| crystal | space group | system | measured | theory | result |
|---|---|---|---|---|---|
| TaAs | I41md | - | - | BLYP | elastic constant C44 69.10 GPa |
| CoPdPt | P3m1 | - | - | PBE | volume 14 Å³/atom |
| TaSi3C2Ge2 | P3m1 | - | - | GFN1-xTB (tight binding) | volume 15 Å³/atom |
| 6H-SiC | P63mc | - | SiC (cubic, F-43m): smallest direct gap 6.0 eV (300 K) | HSE06@PBE | theoretical smallest direct gap 4.187 eV |
| InGaAl2P4 | P3m1 | P3m1 order with 40% unlike pairs | - | PW91 | theoretical band gap 1.2 eV |
| NiAgCuIn | Pmmm | - | - | vdW-DF-cx | density of states within about 0.2 eV of the Fermi level 0.411 states/eV per atom; mean Fermi velocity 6.586 10⁵ m/s |
| ordered Hf0.2Zr0.4Ti0.4N | R-3m | -2.4% biaxial strain in the (0001) plane, other dimensions held | - | LDA | density of states within about 0.2 eV of the Fermi level 0.358 states/eV per atom |
| PbZnTe2 | P-4m2 | - | - | PBEsol+U | volume 36 Å³/atom |
| CrNbN2 | P-6m2 | no spin | - | r2SCAN+rVV10 | volume 10 Å³/atom |
| ordered SrZr0.5Ti0.5O3 | Pmm2 | - | - | SevenNet-l3i5 (machine-learned potential) | volume 14 Å³/atom |
| Sn2HfGeSi2N8 | Pm | - | - | HSE06@PBE | theoretical smallest direct gap 2.935 eV |
| Ni3Ag2Cu3Al4 | P3m1 | - | - | PBEsol | volume 13 Å³/atom |
| Sc5InN6 | P2/m | -2% uniaxial strain along [010] | - | PBE | lowest optical phonon at the zone centre (negative if imaginary) 125.0 cm⁻¹ |
| ordered In0.75Ga0.25Se0.75S0.25 | P3m1 | - | - | r2SCAN+rVV10 | hole mass (harmonic mean over directions) 0.263 m_e; shear modulus (Hill average) 16.48 GPa; Young's modulus (Hill average) 41.62 GPa; elastic constant C11 79.23 GPa; elastic constant C12 26.14 GPa |
| KAgBrI | R3m | at 1 GPa | - | PBE | volume 32 Å³/atom |
| NbWMo2 | Pm | -1.5% biaxial strain in the (001) plane | - | PBEsol | theoretical band gap 0.0 eV |
| ordered Sc0.875In0.125N | Cmmm | - | - | PET-OMAD-S (machine-learned potential) | shear modulus (Hill average) 142.9 GPa; Young's modulus (Hill average) 345.2 GPa |
| GeSi5C6 | P3m1 | -1.5% biaxial strain in the (0001) plane | - | SevenNet-l3i5 (machine-learned potential) | volume 11 Å³/atom |
| ZnTe | F-43m | - | band gap 2.28 eV (cubic, 300 K, direct) | PBEsol0 | theoretical band gap 2.7 eV |
| CdGe4Se2Te3 | I4mm | - | - | PET-OMat-S (machine-learned potential) | formation energy -0.2 eV/atom |
| HfCrN2 | P3m1 | - | - | PET-OMat-S (machine-learned potential) | shear modulus (Hill average) 47.58 GPa; Young's modulus (Hill average) 127.3 GPa; elastic constant C11 219.5 GPa; elastic constant C12 92.97 GPa; elastic constant C13 107.0 GPa; elastic constant C33 145.6 GPa |
| alpha′-Ag3In | Pm-3m | +1.5% biaxial strain in the (110) plane | - | PBEsol | lowest optical phonon at the zone centre (negative if imaginary) 90.31 cm⁻¹ |
| MgGeN2 | P3m1 | +1.6% biaxial strain in the (0001) plane | MgGeN2 (Pna21): band gap 4.28 eV (film, optical transmittance) | HSE06 | theoretical band gap 1.2 eV |
| LaNi2Si | R-3m | - | - | PBEsol | density of states within about 0.2 eV of the Fermi level 0.715 states/eV per atom; mean Fermi velocity 4.206 10⁵ m/s |
| MoReSe4 | P-6m2 | - | - | rev-vdW-DF2 | lattice constant a 3.299 Å; lattice constant c 12.88 Å; density 8.184 g/cm³; mean distance to the nearest neighbour 2.537 Å |
| LaCo2As2 | I4/mmm | -1.5% biaxial strain in the (001) plane | - | SevenNet-0 (machine-learned potential) | energy relative to the unstrained cell 0.988 meV/atom; mean in-plane stress, positive in tension -0.598 GPa |
| ordered TlAl0.5Ga0.5S0.5Se1.5 | P3m1 | - | - | PBE+D3(BJ) | density 6.104 g/cm³; mean distance to the nearest neighbour 2.558 Å; lattice constant a 3.876 Å; lattice constant c 16.19 Å; mean distance from the Tl site to its 4 nearest neighbours 2.679 Å |
| Li6SiWS8 | P-42m | - | - | PBE | density of states within about 0.4 eV of the Fermi level 0.462 states/eV per atom |
| MoAg6 | Fm-3m | -1.5% uniaxial strain along [111], other dimensions held | - | PBEsol | theoretical band gap 0.0 eV |
| In2YAlN4 | Pm | - | - | HSE06 | theoretical band gap 1.6 eV |
| ordered MnS0.5Te0.5 | Pm | -0.75% uniaxial strain along [100] | - | r2SCAN+rVV10 | net magnetic moment 0.0 μB/atom |
| PbSnO2 | - | two-dimensional crystal, +4% biaxial strain in its plane | - | PBE0@PBE | theoretical band gap 3.7 eV |